Yb2MgF6 in I4/mmm, #139, non-spin-polarized by r²SCAN => formation energy per atom -3.8 eV/atom
SrAgP in P6_3/mmc, #194 by r²SCAN+rVV10 => density ρ 5.46 g/cm3, energy relative to competing phases -53 meV per atom, cohesive energy 3.78 eV/atom
Li2ZnF4 in Cmmm, #65 by rev-vdW-DF2 => density ρ 3.47 g/cm3, energy relative to competing phases 61 meV per atom
Ca2ZnN2 in I4/mmm, #139 by r²SCAN+rVV10 => atomic volume 16 Å³ per atom [experimental value: volume = 16.26 Å³/atom (diffraction)]
thortveitite-type In2Ge2O7 by r²SCAN => computed lowest direct bandgap 2.75 eV [experimental value: band gap = 4.43 eV]
H2B2P2O7 in C2/c, #15 by r²SCAN => net spin moment 0.0 μB per atom
La2Os2I in R-3m, #166 by r²SCAN+rVV10 => net spin moment 0.0 μB per atom
MnFeAl2 in Fm-3m by PBE => atomic volume 12 Å³ per atom
PtGa6Si2O9 in Fm-3m by r²SCAN => density ρ 6.52 g/cm3, energy relative to competing phases 118 meV per atom, cohesive energy 5.16 eV/atom
V2Pd in P4/nmm by PBEsol => atomic volume 14 Å³ per atom
Ba2Hg3 in Immm, #71 by r²SCAN+rVV10 => density ρ 8.77 g/cm3, energy relative to competing phases 70 meV per atom, cohesive energy 1.87 eV/atom, density of states at the Fermi energy 0.71 per eV per atom
KCd4P3 in R-3m, #166 by r²SCAN => electron effective mass m* 0.10 mₑ